Q: What does HSE06 give for the (110) surface plane of NbNi2Al3 [P4/mmm] (4.0 Å film)?
A: The density of states within about 0.2 eV of the Fermi level is 0.306 states/eV per atom.

Q: What does PBEsol give for a (110) film of MoRu2Al (about 8 Å thick)?
A: The density of states within about 0.2 eV of the Fermi level is 0.781 states/eV per atom.

Q: What does r2SCAN give for Nb3Al2 [P4/mbm]?
A: The density of states within about 0.2 eV of the Fermi level is 0.371 states/eV per atom.

Q: What does HSE06 give for a (001) film of WNiSi (about 10 Å thick (on the ordered crystal's own axes), with Co for the outermost W)?
A: The density of states within about 0.2 eV of the Fermi level is 0.316 states/eV per atom, the spin polarisation near the Fermi level is -9.40 % and the largest spin moment on one atom is 1.839 μB.

Q: What does PBEsol+SOC give for CeScSi [I4/mmm]?
A: The density of states within about 0.2 eV of the Fermi level is 3.170 states/eV per atom, the largest spin moment on one atom is 0.571 μB and the largest orbital moment on one atom, in size is 0.419 μB.
In experiments on CeScSi (P-1), the ordered moment is 1.51 μB (for Ce, 1.5 K, neutron powder diffraction).

Q: What does r2SCAN give for the (001) surface of Sc2As [P4/nmm] (7.4 Å film)?
A: The density of states within about 0.2 eV of the Fermi level is 0.931 states/eV per atom.

Q: What does LDA give for VNi3 [Pmmn]?
A: The density of states within about 0.2 eV of the Fermi level is 0.843 states/eV per atom.

Task: estimate the HISS result for NiCu2Al2 [Cm].
Answer: density of states within about 0.2 eV of the Fermi level 0.208 states/eV per atom

Task: estimate the BLYP result for the (100) surface plane of Ru2CuAl6 [C2/m] (16.7 Å film).
Answer: density of states within about 0.2 eV of the Fermi level 0.316 states/eV per atom

Task: estimate the HSE06 result for the (010) surface plane of Sc3TeSe [P21/m] (3.9 Å film).
Answer: density of states within about 0.2 eV of the Fermi level 0.390 states/eV per atom

Task: estimate the rev-vdW-DF2 result for the (100) surface plane of Ag2CuSbSe4 [I-42m] (5.7 Å film).
Answer: density of states within about 0.2 eV of the Fermi level 0.484 states/eV per atom

Q: What does r2SCAN+SOC give for the (100) surface of BaAg3Sb2 [C2/m] (7.9 Å film)?
A: The density of states within about 0.2 eV of the Fermi level is 0.195 states/eV per atom.